Computed values

r2SCAN+rVV10 run on GaRb₇P₈O₂₄ (space group P1, #1) finished: atomic volume = 15.9 A^3/atom
r2SCAN+rVV10 run on NbHf₁₀CoBa₁₂O₃₆ (space group R3m, #160), non-spin-polarized finished: atomic volume = 14.4 A^3/atom
DFT (r2SCAN) run on titanite-type CaSi₂O₅ finished: atomic volume = 10.0 A^3/atom; vs lab value: volume 10.00 Å³/atom (diffraction)
r2SCAN+U run on TiYO₃ (space group Pca2₁, #29) finished: atomic volume = 12.6 A^3/atom; vs lab value: TiYO3 (Pnma): volume 11.55 Å³/atom (293 K, diffraction)
r2SCAN+rVV10 run on MoWS₄ (space group P6̄m2, #187) finished: atomic volume = 19.7 A^3/atom
r2SCAN+U run on Ba2Cu2O5 (space group Pna21) finished: atomic volume = 16.9 A^3/atom
DFT (r2SCAN) run on SnZrTe₃ (space group Fddd, #70) finished: atomic volume = 34.2 A^3/atom
DFT (r2SCAN) run on PbTi2SnW2O12 (space group C2) finished: atomic volume = 12.3 A^3/atom
r2SCAN+rVV10 run on MoVNaO₆ (space group P1, #1) finished: atomic volume = 12.0 A^3/atom
r2SCAN+U run on MnGeB₂O₆ (space group R3̄, #148) finished: atomic volume = 9.2 A^3/atom
DFT (r2SCAN) run on Ni₃K₆Sb₂P₄ (space group Cmcm, #63) finished: atomic volume = 26.8 A^3/atom
DFT (r2SCAN) run on SrGaAsTe (space group Cmc21) finished: atomic volume = 30.2 A^3/atom